DFT results

As measured, MgCuAl2 (Cmcm) has a volume of 16.55 Å³/atom (diffraction) and a formation enthalpy of -63.3 kJ/mol. We ran PBEsol on S phase (MgCuAl2) (compare: elements) and found that its GGA-PBEsol atomic volume is 16.17 Å³/atom and its PBEsol formation energy is -0.183 eV per atom. We ran PBEsol on ZnAl2 (space group Pnma) (compare: mixture) and found that its GGA-PBEsol atomic volume is 15.63 Å³/atom and its PBEsol formation energy is 0.030 eV per atom. When BaCu (space group P63/mmc) (compare: mixture) is calculated with PBEsol, the GGA-PBEsol atomic volume is 33.46 Å³/atom and the PBEsol formation energy is -0.035 eV per atom. We ran PBEsol on BaRu2Sb2 (space group I4/mmm) (compare: mixture) and found that its GGA-PBEsol atomic volume is 23.39 Å³/atom and its PBEsol formation energy is -0.420 eV per atom. We ran PBEsol on MgTiO(PO4)F (space group P212121) (compare: mixture) and found that its GGA-PBEsol atomic volume is 10.72 Å³/atom and its PBEsol formation energy is -2.820 eV per atom. We ran PBEsol on Ti3O4 (space group I4/mmm) (compare: mixture) and found that its GGA-PBEsol atomic volume is 9.72 Å³/atom and its PBEsol formation energy is -2.909 eV per atom. We ran PBEsol on Ho2CrO6 (space group C2/c) (compare: mixture) (remark: 4f levels left out) and found that its GGA-PBEsol atomic volume is 11.82 Å³/atom and its PBEsol formation energy is -2.878 eV per atom. We ran PBEsol on TcAs (space group Pnma) (compare: mixture) and found that its GGA-PBEsol atomic volume is 14.96 Å³/atom and its PBEsol formation energy is -0.242 eV per atom. We ran PBEsol on NaMg2PdPt2 (space group P4/mmm) (compare: mixture) and found that its GGA-PBEsol atomic volume is 16.18 Å³/atom and its PBEsol formation energy is -0.513 eV per atom. When Li2AuSb (F-43m) is measured, the volume is 16.71 Å³/atom (diffraction). We ran PBEsol on Li2AuSb (space group F-43m) (compare: mixture) and found that its GGA-PBEsol atomic volume is 17.23 Å³/atom and its PBEsol formation energy is -0.552 eV per atom.